cubic BaSnO3 (Pm-3m), at 10 GPa | DFT-PBE | isotropic Poisson ratio (VRH): 0.259 | polycrystalline longitudinal elastic wave velocity vl: 6.664 km/s | aggregate shear-wave velocity VS: 3.800 km/s | Debye temperature from elastic constants: 525.5 K [measured: BaSnO3 (Pm-3m) at ambient pressure: Poisson's ratio = 0.221 (polycrystal, 95% dense, ultrasonic pulse-echo), longitudinal speed of sound = 6373 m/s (ceramic, 95% dense, ultrasonic pulse-echo); BaSnO3 (cubic, Pm-3m): transverse speed of sound = 3333 m/s (single crystal, 298 K, flux-grown), Debye temperature = 497 K (single crystal, calorimetric, undoped, flux-grown, specific heat)]
rock-salt NaCl (Fm-3m) | DFT-PBEsol | lattice parameter along the a axis: 5.611 angstrom | mass density: 2.198 g/cm3 | average distance from each atom to its closest neighbor: 2.805 angstrom | mean nearest-neighbour (NN) distance of chlorine for a coordination number of 6: 2.805 angstrom [measured: a = 5.63 Å (NaCl type, 298 K), density = 2.165 g/cm³ (halite, 298 K)]
W3Ru (Pm-3m) | DFT (LDA) | mean atomic volume: 14.9 Å^3/atom
MoP (P-6m2), at 16 GPa | DFT-PBEsol | bulk resistivity × MFP, basal plane: 11.95 10⁻¹⁶ Ω m² | ρλ figure of merit for c-axis transport: 8.657 10⁻¹⁶ Ω m²